With PET-OMat-S (machine-learned potential), we obtain for cubic strontium disilicide a ΔH_f of -0.34 eV/atom. Experiment gives SrSi2 (I41/amd) a formation enthalpy of -0.4177 eV/atom (298 K, Knudsen effusion mass spectrometry and weight loss).

Calculations on trigonal HfZrTi₂Cr₈ (#156) with GGA-PBE yield a ΔH_f of -0.06 eV/atom.

With PBE+U, we obtain for orthorhombic Eu₃SrTa₄O₁₄ (#71) a ΔH_f of -3.48 eV/atom.

With GGA-PBEsol, we obtain for trigonal NaCuInGaO₄ (#156) (remark: doubtful: it includes the strain energy of another functional's geometry) a ΔH_f of -1.38 eV/atom.

Calculations on trigonal ScBN₂ (#156) with GGA-PBEsol yield a ΔH_f of -0.80 eV/atom.

With PBEsol+D3(BJ), we obtain for orthorhombic BaCaH₄ (#31) (remark: doubtful: it includes the strain energy of another functional's geometry) a ΔH_f of -0.59 eV/atom.

Calculations on trigonal Fe₃Co₂Ni (#164) with GGA-PBEsol yield a ΔH_f of 0.02 eV/atom.

With DFT-LDA, we obtain for hexagonal Ta₂NbN₃ (#189) (remark: doubtful: it includes the strain energy of another functional's geometry) a ΔH_f of -1.62 eV/atom.